Simulation summary

SrCaGaSi (#38), W dopant on a Ca site (W_Ca), 1-in-7 replacement
functional: HSE06
substitution energy: 4.41 eV

platinum (#225), (311) surface, thickness t = 5.9 Å
functional: HSE12s
computed energy gap: 0.00 eV
measured: bulk Pt (Fm-3m): band gap 0 eV (a metal, no gap)

Sb3Se4 (#166), freestanding sheet, number of layers: 1
functional: r2SCAN+D3(BJ)
remark: doubtful
work function Φ: 4.53 eV

Zr3Ta3Al2C4 (P3m1)
functional: r²SCAN
N(E) within ~0.4 eV of EF: 0.306 states/eV per atom

AgHg2GaSe2S2 (#42)
functional: TASK
computed energy gap: 0.91 eV

rhenium ditelluride (#2), freestanding sheet, number of layers: 1
functional: rVV10
VBM depth below vacuum: 4.71 eV

Ti4VGa5 (#123), (110) surface, thickness t = 5.8 Å
functional: GGA-PBEsol
N(E) within ~0.2 eV of EF: 0.995 states/eV per atom
spin polarization near EF: -5.62 %
maximum site-projected spin moment: 0.913 Bohr magnetons

ordered In0.75Ga0.25As0.75Sb0.25 (#1), neutral As self-interstitial (As_i), 32-atom supercell
functional: r2SCAN+D3(BJ)
computed energy separation between the highest filled and lowest empty states: 0.000 eV

GaAl2P2Sb (#8), (010) surface, thickness t = 6.0 Å
functional: r²SCAN
surface energy per unit area: 0.83 J m-2

ScRh6As4 (#187)
functional: r²SCAN
N(E) within ~0.4 eV of EF: 0.512 states/eV per atom

LaCo2As2 (I4/mmm), (101) surface, 3.7 Å film
functional: optB86b-vdW
work function Φ: 4.71 eV

AuPS2, neutral S-on-P antisite defect (S_P) in a sheet, 32-atom supercell
functional: r²SCAN
remark: doubtful
conduction band minimum below the vacuum level: 5.29 eV

cadmium diarsenide (#98), Mn dopant on an As site (Mn_As), 1-in-16 replacement
functional: HSE06
remark: doubtful: it includes the strain energy of another functional's geometry
substitution energy: 1.91 eV

SrCa3Pt (Pm-3m), neutral Sr-on-Pt antisite, 40-atom cell
functional: GAM
N(E) within ~0.4 eV of EF: 0.720 states/eV per atom

rock-salt zinc oxide (#225), N dopant on an O site (N_O), N doping level: 25%
functional: HSE06
computed energy separation between the highest filled and lowest empty states: 0.000 eV
total spin magnetic moment of the cell: 1 Bohr magnetons
maximum site-projected spin moment: 0.552 Bohr magnetons

CdZn7Te8 (P3m1), neutral Te vacancy (site 8 of 8), 48-atom cell, from the pure elements
functional: HSE06
E_f: 3.33 eV

α-MnMoO4 (C2/m)
functional: HSE06
remark: not the ground state; doubtful: it includes the strain energy of another functional's geometry
ΔEf: -2.07 eV atom⁻¹
measured: formation enthalpy -1191.6 kJ/mol (monoclinic, 298 K)

ZrMoSi (#62), (100) surface, thickness t = 13.9 Å
functional: BLYP
remark: doubtful: it includes the strain energy of another functional's geometry
surface energy per unit area: 2.34 J m-2

InGaTe3 (#9), (010) surface, thickness t = 12.8 Å
functional: HSE12s
remark: doubtful: it includes the strain energy of another functional's geometry
surface energy per unit area: 0.25 J m-2

NbVInC (#164)
functional: HSE06
elastic stiffness constant C33: 289.8 GPa
elastic stiffness constant C44: 114.5 GPa
Poisson's ratio from the Hill-averaged bulk and shear moduli: 0.226

MgHgS2 (Pna21), (100) surface, 14.2 Å film
functional: SevenNet-0 (machine-learned potential)
surface energy per unit area: 0.32 J m-2

YNbSn (P4/nmm), (100) surface, 8.3 Å film
functional: r²SCAN
surface energy per unit area: 1.51 J m-2

Pt5Ni3Si8 (#6)
functional: r²SCAN
length of lattice vector a: 5.427 Å
unit-cell edge length b: 3.505 Å
length of lattice vector c: 11.70 Å

ferrous pyrophosphate (#12)
functional: r2SCAN+rVV10
maximum site-projected spin moment: 3.583 Bohr magnetons

TiWMo2Si8 (#123), neutral W monovacancy (V_W), 48-atom supercell
functional: GGA-PBEsol
N(E) within ~0.4 eV of EF: 0.275 states/eV per atom

Y6AsBi3Sb2 (#5)
functional: LDA
N(E) within ~0.4 eV of EF: 0.180 states/eV per atom

Ti2Ta (P6/mmm)
functional: r²SCAN
ΔEf: 0.06 eV atom⁻¹

ZnInAsSe (#160), (11-20) surface, thickness t = 12.5 Å
functional: r²SCAN
surface energy per unit area: 0.45 J m-2

La2MoO6 (#142), vanadium dopant on a Mo site, 1-in-4 replacement
functional: r²SCAN
substitution energy: 0.85 eV

L10 VRh, (101) surface, thickness t = 8.7 Å
functional: MS-B86bl
N(E) within ~0.2 eV of EF: 1.136 states/eV per atom

ZrTiAs (#139)
functional: HSEsol
N(E) within ~0.4 eV of EF: 0.419 states/eV per atom

Sc4CS3 (#139)
functional: SevenNet-l3i5 (machine-learned potential)
lowest optical phonon frequency at Γ (imaginary shown as negative): 129.0 cm⁻¹